First-principles data

SiSn (space group R-3m), +1% [0001] uniaxial strain / r2SCAN meta-GGA / density of states within about 0.2 eV of the Fermi level: 0.191 states/eV per atom / mean Fermi velocity: 4.604 10⁵ m/s
bromellite (BeO), -1% [11-20] uniaxial strain / GGA-PBEsol / computed smallest direct gap: 7.564 eV [lab value: unstrained BeO (wurtzite, P63mc): band gap 10.6 eV]
Ga3AlBSb5 (space group Imm2) / TASK / computed band gap: 0.38 eV
H2InBr5 (space group P1) / RS-DDH / computed band gap: 5.22 eV
GaInNAs (space group Pmn21) / r2SCAN meta-GGA / longest distance from Ga to its first shell of neighbours: 1.940 Å
In2GaAl3Sb6 (space group P-4m2) / HSE06 hybrid DFT / computed band gap: 1.18 eV
CaPdAlSi2 (space group I-4m2) / SevenNet-l3i5 (machine-learned potential) (remark: without LO-TO splitting) / highest zone-center phonon frequency: 414 cm⁻¹
Zr2Ir3Ga2 (space group R-3m) / mBEEF / density of states within about 0.2 eV of the Fermi level: 0.271 states/eV per atom
YTlSe2 (space group P63/mmc), ε_biax = +1% in the (0001) plane / r2SCAN meta-GGA / computed band gap: 1.53 eV
ScCu4In (space group F-43m) / rMS-RPBEl / formation energy: -0.31 eV per atom
Ca2FeO3 (space group Immm) / PET-OMat-S (machine-learned potential) / shear modulus (Hill average): 55.03 GPa / Young's modulus (Hill average): 136.4 GPa / Poisson's ratio (Hill average): 0.240 / longitudinal speed of sound in a polycrystal: 6.474 km/s / transverse speed of sound in a polycrystal: 3.788 km/s / elastic Debye temperature: 528.1 K
NiZrF6 (space group Fm-3m), ε_biax = -0.75% in the (001) plane / PET-OMat-S (machine-learned potential) / lowest optical phonon at the zone centre (negative if imaginary): -44.23 cm⁻¹
NiAu3 (space group I4/mmm) / HISS / computed band gap: 0.00 eV
SrCa2Al2As4 (space group C2/m) / PET-OMat-S (machine-learned potential) / lowest optical phonon at the zone centre (negative if imaginary): 79.50 cm⁻¹
IrAuSn4 (space group P4/mmm) / GAM / volume: 24.8 Å³ per atom
Mg2BeHgTe4 (space group P-42m) / MACE-MPA-0 (machine-learned potential) / bulk modulus: 39 GPa
Cu4Ag4Ge (space group I4/mmm) / SevenNet-0 (machine-learned potential) / elastic constant C44: 24.27 GPa / highest zone-centre vibration of the computed cell: 177.9 cm⁻¹ / energy of mixing from Cu8Ge and Ag8Ge in the I4/mmm structure: 86.81 meV/atom / Poisson's ratio (Hill average): 0.413 / longitudinal speed of sound in a polycrystal: 3.777 km/s / transverse speed of sound in a polycrystal: 1.453 km/s
La2GaAl2Ge (space group P-6m2), +1% biaxial strain in the (0001) plane / r²SCAN+SOC / density of states within about 0.2 eV of the Fermi level: 0.404 states/eV per atom
Cu2ZnSiSSe3 (space group Cm), ε_biax = +0.8% in the (001) plane / DFT-LDA / computed band gap: 0.55 eV
Ga5PAsSb3 (space group R3m) / vdW-DF-cx (remark: doubtful: it includes the strain energy of another functional's geometry) / formation energy: -0.16 eV per atom
MgSnHg2S4 (space group I-42m) / r2SCAN meta-GGA / lowest optical phonon at the zone centre (negative if imaginary): 17.97 cm⁻¹
AlCo3Pt2 (space group P2/m) / r2SCAN meta-GGA (remark: doubtful: the cell isn't fully relaxed) / lowest optical phonon at the zone centre (negative if imaginary): 58.46 cm⁻¹
GdIr2Ga2 (space group I4/mmm), +2% [001] uniaxial strain / HSE06 hybrid DFT / volume: 18.1 Å³ per atom
MgScPt (space group I4mm) / optPBE-vdW / elastic Debye temperature: 264.0 K